Within r²SCAN with the coupling to phonons, AcZn2 [Imma, #74] is found to have an electronic specific heat coefficient γ calculated with r2SCAN of 14.69 mJ/(mol K²). Within HSE, Ba4Sr4PbFe4Hf2O16Br6 [P-4m2, #115] (carriers: holes) (remark: or more, without spin-orbit coupling) is found to have a largest eigenvalue of the HSE06 hole effective mass tensor of 50 mₑ. Within r²SCAN+rVV10, Cu5Sc3Se7 [P3, #143] is found to have a theoretical energy gap of 0.8 eV. In experiments on VC (Fm-3m), the superconducting temperature is 3.2 K (NaCl type, after C+ ion implantation). rock-salt VC [Fm-3m, #225] (spin-orbit: if heavy) was studied in isotropic Eliashberg theory in r²SCAN, where its isotropic Eliashberg T_c equals 18.1 K. BaAu2O2 [I41/amd, #141] was studied in r²SCAN, where its formation energy equals -1.3 eV/atom. K4BeSb2 [R-3m, #166] was studied in r²SCAN+rVV10, where its volume per atom equals 40 Å3/atom. Measurements on ZnS (P63mc) find a bulk modulus of 76 GPa (single crystal). wurtzite ZnS was studied in r²SCAN+rVV10, where its bulk elastic modulus equals 81 GPa. Within r²SCAN+U+rVV10, rhombohedral CuScO2 is found to have a ρ of 4.61 g/cc and a ΔE vs. competing phases of 7 meV atom⁻¹. Within r²SCAN, AlGe2AsO8 [Immm, #71] is found to have a G of 150 GPa and an elastic modulus of 372 GPa. Within r²SCAN+rVV10, the (111) sulvanite-type Cu3VTe4 surface [P-43m, #215] (remark: may be polar) is found to have a surface energy per unit area of 0.7 J m⁻². Tl2MgTe2 [Ibam, #72] was studied in r²SCAN+rVV10, where its net magnetization equals 0.0 Bohr magnetons per atom. Pb4Al6O12Te [I-43m, #217] (temperature: 300) was studied in HSE, where its highest principal lattice thermal conductivity at 300 K from the Peierls–Boltzmann equation with the HSE06 hybrid functional equals 1.38 W/m·K, its Tr(κ_L)/3 of the isotope-pure crystal at 300 K from the phonon Boltzmann equation with HSE06 equals 1.41 W/m·K, its four-phonon scattering rate normalized to the total rate for heat-carrying phonons at 300 K (BTE at the HSE06 level) equals 18.3 %, its Λ_50 at 300 K (phonon BTE, HSE06) equals 1.8 nm, its a-axis lattice thermal conductivity at 300 K (BTE, HSE06) equals 1.38 W/m·K and its κ_ph,b (300 K, HSE06 BTE) equals 1.38 W/m·K.